At the DFT (PBE) level, ScAgC2 (P4/nmm) shows a formation energy of 0.16 eV/atom.
According to RPBE, Sr2TiNbO6 (P4/mmm) (remark: doubtful: it includes the strain energy of another functional's geometry) has a formation energy of -2.83 eV/atom.
At the DFT (PBEsol) level, TaCoCuAl (Pmm2) shows a formation energy of -0.05 eV/atom.
According to r2SCAN meta-GGA, Lu4NiCd (F-43m) (remark: doubtful: it includes the strain energy of another functional's geometry) has a formation energy of -0.34 eV/atom.
According to vdW-DF-C09, ordered Hf0.75Ti0.25S2 (P-4m2) (remark: doubtful: it includes the strain energy of another functional's geometry) has a formation energy of -1.48 eV/atom.
At the DFT (PBEsol) level, cubic perovskite SrNbO3 shows a formation energy of -2.87 eV/atom.
According to DFT-LDA, Cs2AuPI6 (P4/mmm) (remark: doubtful: it includes the strain energy of another functional's geometry) has a formation energy of -0.95 eV/atom.
According to PET-MAD-S 1.6 (machine-learned potential), Ti2Ge (R-3m) has a formation energy of -0.19 eV/atom.
At the r2SCAN meta-GGA level, Hf5NbC4 (P-3m1) (remark: doubtful: it includes the strain energy of another functional's geometry) shows a formation energy of -0.81 eV/atom.
According to DFT (PBEsol), perovskite barium stannate has a formation energy of -2.30 eV/atom.
According to DFT (PBEsol), Ru5GeSi2 (P2/m) (remark: doubtful: it includes the strain energy of another functional's geometry) has a formation energy of -0.33 eV/atom.
According to DFT (PBE), chromium aluminum carbide MAX phase has a formation energy of -0.21 eV/atom.
At the rSCAN level, Al2SnO5 (Pnma) (remark: doubtful: it includes the strain energy of another functional's geometry) shows a formation energy of -2.63 eV/atom.
According to r2SCAN meta-GGA, a two-dimensional structure of ordered NbTe1.5Se0.5 (remark: doubtful: it includes the strain energy of another functional's geometry) has a formation energy of -0.58 eV/atom.
At the MACE-MPA-0 (machine-learned potential) level, In3P2Sb (I-4m2) shows a formation energy of -0.17 eV/atom.
At the DFT-LDA level, PbHgSeTe (P3m1) shows a formation energy of -0.12 eV/atom.
According to DFT (PBE), hafnium silicate (P-4m2) (remark: doubtful) has a formation energy of -2.52 eV/atom. As measured, HfSiO4 (I41/amd) has a formation enthalpy of -2050 kJ/mol (powder, 298 K, drop solution calorimetry).
At the revPBE level, yttrium niobate (Imm2) (remark: doubtful: it includes the strain energy of another functional's geometry) shows a formation energy of -2.98 eV/atom.
According to r2SCAN meta-GGA, In6AlGaSe8 (Amm2) has a formation energy of -0.64 eV/atom.
At the DFT (PBE) level, Sr2TiSnO6 (I4/m) (remark: doubtful: it includes the strain energy of another functional's geometry) shows a formation energy of -2.70 eV/atom.
At the PET-OMat-S (machine-learned potential) level, Fe3Pt2Pd3Ni4 (P2/m) shows a formation energy of -0.12 eV/atom.
According to PET-OMat-S (machine-learned potential), MnNbGa2 (Pmn21) (remark: not the ground state) has a formation energy of -0.14 eV/atom.
At the DFT (PBEsol) level, ordered Mg0.375Zn0.625Te (Pmm2) (Pmm2 ordering, 54% unlike pairs) shows a formation energy of -0.54 eV/atom.
At the r2SCAN meta-GGA level, ordered Ga0.75Al0.25N (Pm) (Pm ordering, 33% unlike pairs) (remark: doubtful: it includes the strain energy of another functional's geometry) shows a formation energy of -0.85 eV/atom.